According to r2SCAN0, K2Mo3O10 (potassium trimolybdate) (C2/c) has an ε(0) of 8.2. Measurements on K2Mo3O10 (C2/c) find a static permittivity of 5.6 (ceramic, microwave, sintered at 520 C).
According to RPBE, Bi12GeO20 (I23) (remark: of the electrons alone, at long wavelengths) has a refractive index n of 2.44 and a Δn of 0.000. In the lab, Bi12GeO20 (I23) shows a refractive index of 2.5476 (sillenite, single crystal, at 632.8 nm).
According to PBE0, perovskite potassium magnesium trifluoride (Pm-3m) has an elastic tensor component C33 of 136 GPa, an elastic tensor component C44 of 48.1 GPa and an elastic tensor component C66 of 48.1 GPa. When it is measured, the C44 is 49.83 GPa.
According to r2SCAN+D3, Al2W3O12 (aluminum tungstate) (Pbcn) (remark: D3 may have made this false; the highest polar mode's) has a TO(Γ) frequency of 1063 1/cm.
According to GGA-PBE, Mn15Si26 (I-42d) has an atomic volume of 11.9 Å^3/atom. Measurements on it find a volume of 12.18 Å³/atom (diffraction).
According to LAK, Au2LaGe2 (I4/mmm) has an enthalpy of formation of -0.53 eV/atom.
At the r2SCANh level, MnB4 (P21/c) shows an atomic volume of 7.1 Å^3/atom. As measured, MnB4 (C2/m) has a volume of 7.33 Å³/atom (diffraction).
According to BLYP, rock-salt rubidium chloride has an enthalpy of formation of -2.06 eV/atom. When RbCl (Fm-3m) is measured, the formation enthalpy is -430.5 kJ/mol (298 K).
According to GGA-PBEsol, SnBa2CsS4Cl (P21/c) has an a of 9.928 Å, a b of 8.781 Å, a c of 12.421 Å and a lattice angle β of 90.91 degrees.
According to RPA, TmPO4 (I41/amd) (on the r2SCAN structure) (remark: Reuss's bound; only a stand-in for this quantity) has a bulk modulus B of 158 GPa. In experiments on TmPO4 (I41/amd), the bulk modulus is 135 GPa (zircon, high-pressure powder XRD).
At the HLE17 level, Mg3Sb2 (P-3m1) (on the r2SCAN+rVV10 structure) shows a calculated Eg of 0.75 eV. In the lab, it shows a band gap of 0.82 eV (α, 298 K).
According to r2SCAN+rVV10, beta-BiKSe2 has an atomic volume of 30.0 Å^3/atom. When it is measured, the volume is 30.22 Å³/atom (298 K, diffraction).
At the revPBE+D3 level, YNi2B2C (yttrium nickel borocarbide) (I4/mmm) shows an enthalpy of formation of -0.54 eV/atom.
At the revTPSS level, orthorhombic lanthanum indate (Pnma) shows an enthalpy of formation of -2.56 eV/atom.
According to PBE+D3, TbVO4 (terbium vanadate) (I41/amd) has an elastic tensor component C33 of 306 GPa, an elastic tensor component C44 of 45.0 GPa and an elastic tensor component C66 of 15.6 GPa. In the lab, TbVO4 (I41/amd) shows a C66 of 13.1 GPa.
At the HSE06 hybrid DFT level, FeLa4Sb2Se10 (Pbcm) (on the r2SCAN+rVV10 structure) shows a calculated Eg of 1.74 eV.